First-principles data

ZrWMo2S8 (P-6m2) | GFN1-xTB (tight binding) (remark: doubtful: it relaxed to a cell whose proportions differ from the given one's by over 8%) | volume: 18 Å³/atom
NiCu6 (C2/m), ε_[010] = +0.75%, uniaxial | MEAM (force field) | volume: 12 Å³/atom
antimony sulfide (R-3c) | DFT-PBEsol | volume: 26 Å³/atom; vs measured: Sb2S3 (Pnma): volume = 24.41 Å³/atom (diffraction)
CSi4 (Imm2), (001) plane strained biaxially by +3% | MEAM (force field) | volume: 17 Å³/atom
HfNi2Si2 (I4/mmm), ε_[110] = +0.5%, uniaxial | DFT-PBEsol | volume: 13 Å³/atom
NiCu (Pm-3m) | DFT (r2SCAN) | volume: 11 Å³/atom
Ru3CoAl4 (I4/mmm), (110) plane strained biaxially by +0.5% | DFT (r2SCAN) | volume: 13 Å³/atom
C28H30O2S2 (P-1) | PET-OMat-S+D3(BJ) (machine-learned potential) | volume: 9 Å³/atom; vs measured: volume = 9.95 Å³/atom (293 K, diffraction)
Mo4Rh8Co3Ni (Cm) | DFT (r2SCAN) (remark: doubtful) | volume: 13 Å³/atom
NaAlS2 (R3m) | DFT (LDA) | volume: 19 Å³/atom
V3CdN2 (P63/mmc) | SevenNet-0 (machine-learned potential) | volume: 12 Å³/atom
ordered LuSc3Sb0.5As3.5 (Imm2), ε_[010] = -2%, uniaxial | DFT (r2SCAN) | volume: 22 Å³/atom
PdAu2 (Cmcm) | PET-OMat-S (machine-learned potential) | volume: 17 Å³/atom
Bi3AlO6 (R3), at 9 GPa | CHGNet 0.3.0 (machine-learned potential) | volume: 13 Å³/atom
Co2Si3 (P-3m1) | DFT-PBEsol | volume: 12 Å³/atom
C18H22Al2O4Se2 (P-1) | HSE06+D3 | volume: 11 Å³/atom; vs measured: volume = 11.39 Å³/atom (163 K, diffraction)